First-principles data

We ran DFT-r2SCAN on Li7CuCo8C32O32 (R3m) and found that its net magnetic moment is 0.00 μB/atom. We ran r2SCAN+rVV10 on As2Mg7Te6Zn2 (P-4m2) and found that its volume is 29.3 Å³/atom. When Hg3MoTe2 (P-6m2) is calculated with DFT-r2SCAN, the density is 9.33 g/cm³ and the cohesive energy is 2.07 eV/atom. When the N2WZn (10-15) surface (P63mc) is calculated with DFT-r2SCAN, the surface energy is 2.30 J/m2. When CuGa8Na7O48Si16 (C2) is calculated with DFT-HSE06, the calculated band gap is 3.57 eV. We ran DFT-r2SCAN on RuW (C2/m) and found that its formation energy is 0.15 eV/atom. We ran DFT-r2SCAN on GeO12Ta4 (I-4) and found that its net magnetic moment is 0.00 μB/atom. When InSn4Te (R-3m) is calculated with DFT-r2SCAN, the net magnetic moment is 0.00 μB/atom. We ran r2SCAN+rVV10 on Ba2FInSb2 (P212121) and found that its volume is 31.8 Å³/atom. We ran r2SCAN+rVV10 on Li3Ir (P-6m2) and found that its volume is 15.1 Å³/atom. When Ag2HfO6Te (P-31c) is calculated with DFT-HSE06, the calculated band gap is 2.51 eV. When the C2Sc2W (11-1) surface (C2/c) is calculated with DFT-r2SCAN, the surface energy is 2.16 J/m2. We ran DFT-r2SCAN on the (01-1) surface of Cd15Zn16AlPTe31 (P1) and found that its surface energy is 0.28 J/m2. We ran DD-r2SCANH with spin-orbit coupling on ZnBeTe2 (R3m) and found that its calculated band gap is 2.59 eV. We ran DFT-r2SCAN on CaIn2Pb4 (P-1) and found that its volume is 29.5 Å³/atom. We ran DFT-r2SCAN on CoNiSn3 (Pnma) and found that its formation energy is -0.02 eV/atom. We ran r2SCAN+rVV10 on the (001) surface of MgCd2BeS4 (Pc) and found that its surface energy is 0.63 J/m2. When CaZn2MnN16H32Cl8 (P2/m) is calculated with r2SCAN+rVV10 (remark: the magnetic order is undecided), the largest atomic moment is 4.28 μB, the magnetisation is 0.10 T and the lead of parallel spins over the best other order is -1 meV per magnetic atom. When NaPrTe2 (R-3m) is calculated with r2SCAN+rVV10, the volume is 33.3 Å³/atom. Measurements on NaPrTe2 (Fd-3m) find a volume of 33.19 Å³/atom (diffraction). We ran r2SCAN+rVV10 on CuNa2S4V (Fddd) and found that its net magnetic moment is 0.00 μB/atom. When LiTi16Ta5C14O9 (Cm) is calculated with DFT-r2SCAN, the volume is 10.8 Å³/atom. When HP3-S2Si is calculated with r2SCAN+rVV10, the volume is 21.7 Å³/atom. In the lab, it shows a volume of 21.34 Å³/atom (diffraction). We ran DFT-r2SCAN on TiTaO4 (I41md) and found that its shear modulus is 100 GPa and its Young's modulus is 261 GPa. When Sc2AuAl3 (P4332) (no spin) is calculated with DFT-r2SCAN, the formation energy is -0.66 eV/atom.